Simulation summary

DFT (PBEsol) gives CoAgNi4Al8 (P2/m) a mean density of states in a window of roughly ±0.4 eV centred on E_F of 0.345 states/eV per atom.
PET-OMat-S (machine-learned potential) predicts that Al2CrGe (I4/mmm, tetragonal) has a mean atomic volume of 14.7 Å³ per atom.
BEEF-vdW gives NiSi3Zr (Cmmm, orthorhombic) an E_f of -0.57 eV per atom.
hybrid DFT (HSE06) predicts that tin ditelluride (P6_3mc, hexagonal) (-1% equibiaxial strain in (0001)) has a mean density of states in a window of roughly ±0.2 eV centred on E_F of 0.235 states/eV per atom.
RPA@r2SCAN gives cubic YOH (F-43m) (remark: doubtful: it includes the strain energy of another functional's geometry) an E_f of -2.52 eV per atom.
GFN1-xTB (tight binding) predicts that zinc-blende SiSn (+0.75% equibiaxial strain in (111)) (remark: without LO-TO splitting) has a maximum zone-center phonon frequency (no LO-TO splitting) of 357 cm⁻¹.
DFT-LDA gives scandium monotelluride (P6_3/mmc, hexagonal) (-1% equibiaxial strain in (0001)) a mean atomic volume of 23.4 Å³ per atom. As measured, unstrained ScTe (P63/mmc) has a volume of 24.71 Å³/atom (293 K, diffraction).
DFT (PBEsol) predicts that Ni3Sn2Sb (Cmcm) has a mean density of states in a window of roughly ±0.4 eV centred on E_F of 0.474 states/eV per atom.
MACE-MPA-0 (machine-learned potential) gives Hf3CoNi2Si3 (P3m1) an elastic stiffness coefficient c44 of 56.60 GPa, a Poisson's ratio (Voigt–Reuss–Hill average) of 0.377, an aggregate compressional wave velocity V_P of 4.408 km s⁻¹, an isotropic aggregate V_S of 1.960 km s⁻¹ and a Debye characteristic temperature from elastic data of 259.9 K.
TASK gives BiF6V (R-3, rhombohedral) a net magnetization of 0.25 μ_B/atom.
DFT (r2SCAN) predicts that GaInTi10Zn8 (I4/mmm, tetragonal) has a ρ of 6.323 g/cm³, an avg. NN distance r_NN of 2.763 angstrom, an a of 3.986 angstrom, a c of 39.21 angstrom and a ⟨d_NN⟩ (In site, 12-fold coordination) of 2.896 angstrom.
hybrid DFT (HSE06) gives LaErAg2Si2 (P-3m1) a net magnetization of 0.51 μ_B/atom.